Computed values

A two-dimensional structure of SnBiInTe4 (strained +1.5% along both in-plane axes) was studied in DFT-LDA (remark: doubtful), where its ionisation energy equals 5.11 eV.

Within GGA-PBEsol, Ni2CuAl2 [No. 139] is found to have a crystallographic density Dx of 6.548 g/cc, a mean nearest-neighbour (NN) spacing of 2.439 Å, a cell length a of 2.948 Å, a cell parameter along the c axis of 13.71 Å and a mean bond length between the Ni site and its 8 nearest neighbours of 2.463 Å.

Within PET-OMat-S (machine-learned potential), WO2Se [No. 123] is found to have a volume per atom of 18.7 Å³/atom.

HfN [P63/mmc] was studied in PET-OMat-S (machine-learned potential), where its volume per atom equals 11.7 Å³/atom. In the lab, HfN (Fm-3m) shows a volume of 11.53 Å³/atom (diffraction).

MgCu2-type CaAl2 ((001)-plane biaxial strain: +2%) was studied in GGA-PBEsol, where its crystallographic density Dx equals 2.423 g/cc, its mean nearest-neighbour (NN) spacing equals 2.974 Å, its smallest first-neighbour distance of calcium equals 3.279 Å, its maximum distance from Ca to its first-shell neighbors equals 3.473 Å and its perpendicular strain ε⊥ along the (001) normal equals -0.875 %. As measured, unstrained CaAl2 (Fd-3m) has a density of 2.405 g/cm³ (X-ray density).

InGaO3 [No. 161] (biaxially strained by +2% in the (10-10) plane, cell otherwise fixed) was studied in GGA-PBEsol, where its strain energy per atom equals 9.370 meV per atom and its average of the two in-plane principal stresses (tension taken as positive) equals 6.932 GPa.

Within GGA-PBE, Ca3Ni3Cu5Sn4 [P63mc] is found to have a cell length a of 9.150 Å and a cell parameter along the c axis of 7.574 Å.

Within DFT-LDA, PbCd3Se2Te2 [Pm] (remark: doubtful: it includes the strain energy of another functional's geometry) is found to have a formation energy per atom of -0.32 eV/atom.

Within LAK, B5AlN4P2 [No. 8] is found to have an electronic DOS in a window of about ±0.4 eV centered on the Fermi energy of 0.105 states/eV per atom.

Within GGA-PBEsol, Nb2Si3C3Sn2 [No. 156] is found to have an electronic DOS in a window of about ±0.2 eV centered on the Fermi energy of 0.663 states/eV per atom.

Ti2CGe MAX phase [P63/mmc] was studied in GGA-PBE, where its electronic DOS in a window of about ±0.2 eV centered on the Fermi energy equals 0.421 states/eV per atom.

Within r²SCAN, ScInGa2O6 [No. 164] is found to have a calculated energy gap of 2.74 eV.

FeNiB2 [No. 38] (+1% uniaxial strain parallel to [010]) was studied in AM05, where its electronic DOS in a window of about ±0.2 eV centered on the Fermi energy equals 0.488 states/eV per atom, its Fermi velocity averaged over the Fermi surface equals 2.804 10⁵ m/s, its degree of spin polarisation around EF equals 1.46 % and its maximum spin magnetic moment on a single atom equals 0.900 Bohr magnetons.

Ge2Sb2Se5 [No. 8] ((010)-plane biaxial strain: -0.8%) was studied in MACE-MPA-0 (machine-learned potential), where its volume per atom equals 27.7 Å³/atom.

Within GGA-PBE, a two-dimensional structure of MoTe2 is found to have a mean 2D Young's modulus of 78.28 N/m.

ordered Si0.5Ge0.5 [No. 187] (+1% uniaxial strain parallel to [11-20]) was studied in GGA-PBEsol, where its volume per atom equals 21.4 Å³/atom.